We ran SevenNet-l3i5 (machine-learned potential) on SnIn2Ti5 (I4/mmm) and found that its incompressibility is 103 GPa.
We ran r²SCAN on YCaSe2 (P4/mmm) and found that its incompressibility is 68 GPa.
When CaH2S2 (P-3m1) is calculated with rVV10, the incompressibility is 21 GPa.
When Au7Cu (I4/mmm) is calculated with r²SCAN, the incompressibility is 153 GPa.
We ran SevenNet-l3i5 (machine-learned potential) on TaLi2O3 (C2/m) (ordered, space group C2/m) and found that its incompressibility is 77 GPa.
When Zn4Cd3SSe6 (Cm) is calculated with PET-OMat-S (machine-learned potential), the incompressibility is 51 GPa.
When C6F4BrNO (P21) is calculated with rVV10, the incompressibility is 12 GPa.
We ran r2SCAN+D3(BJ) on ScOI (scandium oxyiodide) (Pmmn) and found that its incompressibility is 37 GPa.
When La2Zn5Ga3 (P-4m2) is calculated with PBEsol, the incompressibility is 80 GPa.
We ran PET-MAD-S 1.6+D3(BJ) (machine-learned potential) on ZrSn2S4Se2 (C2/m) and found that its incompressibility is 36 GPa.
When Au2C3S3 (P-1) is calculated with PET-OMAD-S (machine-learned potential), the incompressibility is 23 GPa.
We ran LDA on SiSe2 (P-3m1) and found that its incompressibility is 43 GPa.
We ran MACE-MPA-0 (machine-learned potential) on rock-salt mercury sulfide and found that its incompressibility is 69 GPa. In the lab, HgS (cinnabar) shows a bulk modulus of 19.4 GPa (isothermal, powder XRD).
We ran r²SCAN on Tc2Ba6N6O (R-3) and found that its incompressibility is 53 GPa.
We ran MACE-MPA-0 (machine-learned potential) on CuLi7 (Fmmm) (using the Au7Cu cell parameters) and found that its incompressibility is 20 GPa.
We ran Stillinger-Weber (force field) on Zn4Cd2S5Se (P3m1) and found that its incompressibility is 81 GPa.
When Mo2CrRuN4 (P-3m1) is calculated with MACE-MPA-0 (machine-learned potential) (remark: doubtful: the cell is unstable against strain in DFT), the incompressibility is 334 GPa.
When ZrIrTe4 (P2/m) is calculated with r2SCAN+rVV10, the incompressibility is 29 GPa.
When CaF2-type nickel disilicide is calculated with SevenNet-0 (machine-learned potential), the incompressibility is 149 GPa.
We ran PBEsol on Ni2CoW (I4/mmm) and found that its incompressibility is 286 GPa.
We ran HSE06 on AlCdPS (R3m) and found that its incompressibility is 74 GPa.
We ran rev-vdW-DF2 on ZnP2 (R3m) (on the lattice of HgP2) and found that its incompressibility is 17 GPa. Experimentally, unstrained ZnP2 (P43212) has a bulk modulus of 62.91 GPa (listed as experimental).
When Ag3Mg5 (Cmmm) is calculated with PET-MAD-S 1.6 (machine-learned potential), the incompressibility is 57 GPa.
When In2Au2S3Te (C2) is calculated with r²SCAN, the incompressibility is 23 GPa.
We ran SevenNet-l3i5 (machine-learned potential) on ScTi2B6 (P6/mmm) and found that its incompressibility is 220 GPa.
When Pt7Co2 (P-31m) is calculated with r²SCAN, the incompressibility is 245 GPa.
When Ga2AuPSe2 (I-4m2) is calculated with PET-OMAD-S (machine-learned potential), the incompressibility is 70 GPa.
We ran PET-MAD-S 1.6 (machine-learned potential) on La4NbAs2Te (P2/m) (on the lattice of La4SbAs2Te) and found that its incompressibility is 40 GPa.
When IrFe3N (Pm-3m) is calculated with PET-OMat-S (machine-learned potential), the incompressibility is 161 GPa.
When Ir5NiCr2 (I4/mmm) is calculated with PET-OMat-S (machine-learned potential), the incompressibility is 282 GPa.
When Ni5Pt2Co (I4/mmm) is calculated with PET-OMat-S (machine-learned potential), the incompressibility is 208 GPa.
We ran MACE-MPA-0 (machine-learned potential) on Cu3Ag2Zn (Cmmm) (remark: doubtful: it relaxed to a cell whose proportions differ from the given one's by over 8%) and found that its incompressibility is 105 GPa.